- In4AlSb5 in R3m: r²SCAN lowest optical phonon at the zone centre (negative if imaginary) 26.98 cm⁻¹, mean lattice thermal conductivity at 300 K 12.03 W/(m K), lattice thermal conductivity across the c axis at 300 K 13.63 W/(m K), mean lattice thermal conductivity at 300 K with a single isotope of each element 12.11 W/(m K)
- PtCsH$_2$ in No. 63, using the FrPtH$_2$ cell parameters: r2SCAN+D3(BJ) (remark: doubtful: the k-mesh, or the interpolation on it, may be too coarse) density of states within about 0.2 eV of the Fermi level 0.104 states/eV per atom
- La$_4$Se$_5$S in No. 2: r²SCAN mean electron effective mass 0.70 m_e
- Se in No. 152: rev-vdW-DF2 volume 25.2 Å³/atom; vs measured: volume 27.10 Å³/atom (diffraction)
- AlGaBSb$_3$ in No. 44: MN15-L calculated band gap 0.28 eV
- Li2TlGaSe4 in I-4: HSE06 calculated band gap 2.16 eV
- NaIrTe2 in P63/mmc: PBE0 (remark: without LO-TO splitting) highest zone-center phonon frequency 192 cm-1
- TiNi4Al5 in P4/mmm: GGA-PBEsol formation energy -0.63 eV/atom
- Tl$_2$CuAgS$_4$ in No. 121: HSE06 calculated smallest direct gap 0.198 eV
- HgBa$_2$Te$_2$F$_2$ in No. 115: r²SCAN (remark: without LO-TO splitting) highest zone-center phonon frequency 244 cm-1
- CaLa2InN in P4/mmm: GGA-PBEsol volume 25.1 Å³/atom
- Co2AgAl in Fmmm: LDA net magnetic moment 0.53 μB/atom